- ScCuGe (10-10) surface (space group P-62m, No. 189), film 16.7 angstroms in thickness: HISS (remark: doubtful: it includes the strain energy of another functional's geometry) surface energy 1.82 J m-2
- tetradymite-type Bi2Se2Te, Hf substitutional on Bi, on 1 of 14 sublattice sites: rVV10 computed max. energy gap near EF 0.758 eV, computed E_LUMO − E_HOMO 0.000 eV; vs expt.: undoped Bi2Se2Te (alloy, R-3m): band gap = 0.25 eV (ARPES at 10-80 K)
- BaLa4 (space group I4/mmm, No. 139), neutral Ba interstitial, supercell size: 25 atoms: HSE DOS near EF (about ±0.4 eV) 1.144 states/eV per atom
- ZrWCoSi2 (space group I-4m2, No. 119), Mo substitutional on W, on 1 of 5 sublattice sites: vdW-DF-cx DOS near EF (about ±0.4 eV) 0.916 states/eV per atom, spin polarization P close to the Fermi level -14.90 %, total magnetization of the cell 4.808 μB, largest atomic spin magnetic moment 0.732 μB
- La2AuCu2 (space group P4/mbm): r²SCAN lattice parameter along the a axis 7.611 Å, unit-cell parameter c 3.932 Å
- MgAu3Zn4 (space group C2/m, No. 12): r2SCAN+SOC DOS near EF (about ±0.2 eV) 0.218 states/eV per atom
- SrScPO (space group Pmc21, No. 26), neutral O-site vacancy, 32-atom supercell, referenced to the pure elements: HSE (remark: doubtful: it includes the strain energy of another functional's geometry) formation enthalpy 6.79 eV
- ScPtAl (001) surface (space group Pnma, No. 62), film 11.3 angstroms in thickness: HSE DOS near EF (about ±0.2 eV) 0.466 states/eV per atom